{"compound": "C15 TiCo2", "space_group": "Fd-3m", "method": "MACE-MPA-0 (machine-learned potential)", "atomic volume [Å³/atom]": 12.5, "measured": "volume 12.55 Å³/atom (diffraction)"}
{"compound": "Ba-Sr-Ca compound BaSr4Ca", "space_group": "Amm2", "method": "PET-OMAD-S (machine-learned potential)", "atomic volume [Å³/atom]": 51.1}
{"compound": "yttrium scandium aluminum nitride YSc2Al2N5", "space_group": "C2/m", "method": "r2SCAN", "atomic volume [Å³/atom]": 10.9}
{"compound": "MgCdHgZnS4", "space_group": "I-4", "method": "HSEsol", "atomic volume [Å³/atom]": 22.7}